Computed values

Calculations on MnAs2 in I4/mcm with r²SCAN yield a maximum local moment m_max of 3.63 μB, a spontaneous magnetization of 0.00 T, a spin polarization ratio at the Fermi energy (absolute value) of 0.0 % and a lowest energy among non-FM spin configurations, referenced to FM of -135 meV per magnetic atom. Calculations on Sc2GaAl in Fm-3m, cubic with r²SCAN yield a calculated E_gap of 0.00 eV. With r²SCAN, we obtain for Ti5S8 in C2/m, monoclinic a ΔEf of -1.61 eV atom⁻¹. With r²SCAN+rVV10, we obtain for SrSe7O15 in Pc, monoclinic a volumetric mass density of 4.23 g cm⁻³ and a cohesive energy per atom of 3.78 eV atom⁻¹. With r²SCAN+rVV10, we obtain for Rb2Se3 in Cmc21, orthorhombic a volumetric mass density of 4.10 g cm⁻³, a decomposition energy (negative if stable) of -39 meV/atom and a cohesive energy per atom of 2.92 eV atom⁻¹. Calculations on half-Heusler YNiBi in F-43m, cubic with r²SCAN+rVV10 yield a K0 of 91 GPa. With GGA-PBE, we obtain for MgPa2O6 in P42/mnm, tetragonal a magnetic moment per atom of 0.00 μ_B/atom. Calculations on MnF2·H2O in Amm2, orthorhombic with r²SCAN+U+rVV10 yield a maximum local moment m_max of 4.17 μB, a spontaneous magnetization of 0.00 T and a lowest energy among non-FM spin configurations, referenced to FM of -12 meV per magnetic atom. Calculations on V2Br5Cl in Cm, monoclinic with r²SCAN+U+rVV10 yield a calculated E_gap of 0.98 eV. With r²SCAN, we obtain for Ti2WC3 in R-3m a magnetic moment per atom of 0.00 μ_B/atom. Calculations on LaPdZn in P-62m, hexagonal with r²SCAN yield a ΔEf of -0.71 eV atom⁻¹. With HSE, we obtain for YF3 in P63/mmc, hexagonal a magnetic moment per atom of 0.00 μ_B/atom. Experiment gives KCrS2 (R-3m) an ordered moment of 3.04 μB (for Cr, powder neutron diffraction). With r²SCAN, we obtain for KCrS2 in Fd-3m, cubic a maximum local moment m_max of 2.95 μB, a spontaneous magnetization of 0.43 T and a lowest energy among non-FM spin configurations, referenced to FM of 23 meV per magnetic atom. Calculations on ScMn8Ge4 in P6/mmm, hexagonal with r²SCAN yield a volumetric mass density of 6.95 g cm⁻³, a decomposition energy (negative if stable) of 148 meV/atom, a cohesive energy per atom of 3.63 eV atom⁻¹ and a total DOS at the Fermi energy of 0.52 per eV per atom. With r²SCAN, we obtain for Lu3Pt5Al6 in I4/mmm, tetragonal a ΔEf of -1.06 eV atom⁻¹. Calculations on NbVW2 in Immm, orthorhombic with r²SCAN yield a volumetric mass density of 13.53 g cm⁻³, a decomposition energy (negative if stable) of 36 meV/atom, a cohesive energy per atom of 6.80 eV atom⁻¹ and a total DOS at the Fermi energy of 0.79 per eV per atom. Calculations on CsEuCl3 in Pnma, orthorhombic with GGA-PBE yield a magnetic moment per atom of 1.40 μ_B/atom. With r²SCAN+U, we obtain for Mg2NiIrO6 in R3, rhombohedral a volume of 10.4 Å^3/atom. As measured, LiAuF4 (C2/c) has a volume of 12.22 Å³/atom (diffraction). Calculations on LiAuF4 in C2/m, monoclinic with r²SCAN yield a volume of 13.0 Å^3/atom. Experimentally, CaFeO3 (Pnma) has an ordered moment of 3.5 μB (for Fe, the larger of two Fe moments, in a spiral model, at 15 K, by neutron diffraction, on a powder). With r²SCAN+U, we obtain for perovskite CaFeO3 in Pnma, orthorhombic a maximum local moment m_max of 3.65 μB and a lowest energy among non-FM spin configurations, referenced to FM of 14.6 meV per magnetic atom. Calculations on Ti2O3(SO4) in C2/m with HSE yield a ΔEf of -2.38 eV atom⁻¹. Calculations on YMn2GeSi in I4mm, tetragonal with r²SCAN yield a maximum local moment m_max of 3.36 μB, a spontaneous magnetization of 0.00 T, a spin polarization ratio at the Fermi energy (absolute value) of 0.0 % and a lowest energy among non-FM spin configurations, referenced to FM of -44 meV per magnetic atom. Calculations on NiTi2S4 in Pm, monoclinic with r²SCAN yield a magnetic moment per atom of 0.00 μ_B/atom. Calculations on DyNiO3 in P21/c with r²SCAN+U yield a spin polarisation of the current along its most favourable direction of 0.0 %, a largest altermagnetic band splitting of 0.00 eV, an average altermagnetic spin splitting of 0.000 eV and an energy gain of the most stable altermagnetic configuration over the lowest non-altermagnetic one of -38.1 meV per magnetic atom. With GGA-PBE, we obtain for SmFe2SiC in Cmcm, orthorhombic (nonmagnetic calculation) a shear modulus G of 91 GPa and a modulus of elasticity in tension of 232 GPa. Calculations on Mg3Mn2ZnP4 in P3m1, trigonal with r²SCAN+rVV10 yield a maximum local moment m_max of 3.80 μB, a spontaneous magnetization of 0.00 T and a lowest energy among non-FM spin configurations, referenced to FM of -411.1 meV per magnetic atom. With r²SCAN, we obtain for La2CdAl3 in Pmm2 a magnetic moment per atom of 0.17 μ_B/atom. Calculations on LiCu2F4 in C2/m, monoclinic with r²SCAN (remark: the magnetic order is undecided) yield a magnetic moment per atom of 0.14 μ_B/atom. Calculations on Ba2RuO3(BO3) in P4bm, tetragonal with r²SCAN yield a magnetic moment per atom of 0.00 μ_B/atom. Calculations on WMoCl6 in Fm-3m, cubic with r²SCAN+rVV10 yield a calculated E_gap of 0.47 eV. Calculations on LiGaGe in P63mc, hexagonal with r²SCAN yield a K0 of 61 GPa. Experiment gives KHSO4 (orthorhombic, Pbca) a density of 2322 kg/m³ (298 K). Calculations on KHSO4 in P21, monoclinic with r²SCAN yield a volumetric mass density of 2.34 g cm⁻³ and a cohesive energy per atom of 4.16 eV atom⁻¹.